First-principles data

crystal, space group, system, theory, result, expt.
Ti₂ScNaO₆, "R3, no. 146", -, r2SCAN meta-GGA, lattice parameter a 5.256 angstrom; unit-cell edge length c 13.72 angstrom; density 3.941 g/cm^3; mean nearest-neighbour (NN) spacing 1.931 angstrom; mean Ti–neighbor distance (3 nearest neighbors) 1.867 angstrom, -
Fe3CoNi, P4mm, -, DFT (PBEsol), lattice parameter a 2.453 angstrom; unit-cell edge length c 17.85 angstrom; density 8.819 g/cm^3; mean nearest-neighbour (NN) spacing 2.449 angstrom; minimum atomic pair distance r_min 2.437 angstrom, -
Pt₃TeS₅, "Cm, no. 8", -, r²SCAN+D3(BJ), lattice parameter a 12.11 angstrom; b-axis length 3.629 angstrom; unit-cell edge length c 8.194 angstrom; density 8.154 g/cm^3; mean nearest-neighbour (NN) spacing 2.413 angstrom; lattice angle β of the conventional cell 98.93 degrees, -
Mg2Cd3Se2Te3, I-4m2, -, r2SCAN meta-GGA, lattice parameter a 4.502 angstrom; unit-cell edge length c 31.57 angstrom, -
monoclinic BiBaO₃, "C2/m, no. 12", -, HSE06 hybrid DFT, lattice parameter a 10.60 angstrom; b-axis length 6.137 angstrom; unit-cell edge length c 6.182 angstrom; lattice angle β of the conventional cell 125.3 degrees, "a = 6.182, b = 6.136, c = 8.663 Å (monoclinic distorted perovskite, ceramic, 300 K, X-ray powder diffraction, on the paper's own axes)"
V₄Ba₃O₁₃, "C2/c, no. 15", "hydrogen substitutional on oxygen (site 1 of 7), 1/26 substitution", HSE06 hybrid DFT, lattice parameter a 15.67 angstrom; b-axis length 9.097 angstrom; unit-cell edge length c 10.31 angstrom; average distance from the impurity site to the 2 nearest atoms 1.792 angstrom; change in cell volume per atom 0.596 %, -
Ga₃Pd₄La₂Si, "C222, no. 21", "mercury substitutional on gallium (4-fold site), 1/9 substitution", r2SCAN meta-GGA, lattice parameter a 6.138 angstrom; b-axis length 6.423 angstrom; unit-cell edge length c 9.920 angstrom; average distance from the impurity site to the 4 nearest atoms 2.681 angstrom; change in cell volume per atom 1.268 %, -
Sr7Ag3, P63mc, -, r2SCAN meta-GGA, lattice parameter a 11.34 angstrom; unit-cell edge length c 7.311 angstrom, -